| Formula | Symmetry | System | Theory | Remark | Calculated direct gap Eg,dir [eV] | expt. |
|---|---|---|---|---|---|---|
| (11-20)-oriented Zn3SSeTe surface | P3m1 | d_slab = 8.1 Å | PBE0@PBE | - | 3.517 | - |
| HfPtGe2 | Pmn21 | (100) surface, 3.8 Å film | DFT-PBEsol | doubtful: the gap is so narrow that the bands may be crossed or inverted | 0.111 | - |
| (11-20)-oriented CdZnS2 surface | R3m | d_slab = 5.9 Å | HSE06@PBE | - | 3.027 | - |
| B2CSe | R3m | - | DFT (LDA) | - | 2.778 | - |
| PbSnO2 | P4/nmm | isolated sheet, 3-layer | DFT (LDA) | - | 1.742 | - |
| hafnium germanate (HfGeO4) | Cmmm | - | HSE06@PBE | - | 3.347 | - |
| PbPTe3 | R-3 | isolated sheet, 2-layer | HSE06@PBE | - | 1.635 | - |
| PbSnI6 | R3 | sheet, 2 layers | HSE06@PBE | - | 1.525 | - |
| GeSi5 | Imm2 | - | hybrid DFT (HSE06) | - | 1.675 | - |
| (010)-oriented InGa2As3 surface | Imm2 | d_slab = 18.7 Å | DFT (r2SCAN) | - | 0.779 | - |
| wurtzite AlAs | P63mc | (10-10) surface, 6.9 Å film | hybrid DFT (HSE06) | - | 2.492 | bulk AlAs (F-43m): smallest direct gap = 3.02 eV (300 K) |
| alpha-cristobalite SiO2 | P43212 | (100) surface, 10.2 Å film | HSE06@PBE | - | 4.094 | bulk SiO2 (P42/mnm): optical gap = 8.75 eV (single crystal, 290 K, optical absorption threshold) |
| (100)-oriented In2AlP2Sb surface | Imm2 | d_slab = 8.4 Å | DFT-PBEsol | - | 1.046 | - |
| yttrium orthoniobate (YNbO4) | P21 | (100) surface, d_slab = 15.3 Å | optB86b-vdW | - | 2.618 | bulk YNbO4 (monoclinic fergusonite, C2/c): band gap = 4.55 eV (powder, UV-vis diffuse reflectance) |
| Bi3SbSe2Te4 | Cm | isolated sheet, 2-layer | HSEsol | - | 0.773 | - |
| (100)-oriented Rh2O3(II)-type diindium trioxide surface | - | d_slab = 16.0 Å | HSE06@PBE | - | 2.184 | bulk In2O3 (Ia-3): band gap = 2.95 eV (ceramic, diffuse reflectance) |
| altaite (lead monotelluride) | - | (110) surface, d_slab = 18.6 Å | HSE06@PBE | - | 1.257 | bulk PbTe (rocksalt, Fm-3m): smallest direct gap = 0.32 eV (300 K) |
| lautite (CuAsS) | - | (010) surface, d_slab = 5.6 Å | PBE+D3(BJ) | - | 0.897 | - |
| (100)-oriented SnSi2Ge3 surface | I-4m2 | H-terminated 6.1 Å slab | HSE06@PBE | - | 1.699 | - |
| MgCdS2 | - | (11-20)-oriented slab, slab thickness ca. 8 Å, Miller indices {110} in the underlying cubic lattice, Te substitution at the outermost S positions | HSE06@PBE | - | 2.095 | - |
| (11-20)-oriented Ga2NAs surface | P3m1 | d_slab = 5.4 Å | PBE+D3(BJ) | - | 0.940 | - |
| Ga2AlSb3 | Imm2 | - | PBE0@PBE | - | 1.784 | - |
| (110)-oriented rock salt lead monoselenide surface | Fm-3m | d_slab = 11.0 Å | SCAN | - | 0.342 | bulk PbSe (rocksalt, Fm-3m): smallest direct gap = 0.29 eV (300 K, direct) |
| (0001)-oriented tellurium-I surface | - | d_slab = 6.0 Å | DFT (LDA) | - | 0.951 | bulk Te (P3121): band gap = 0.33 eV |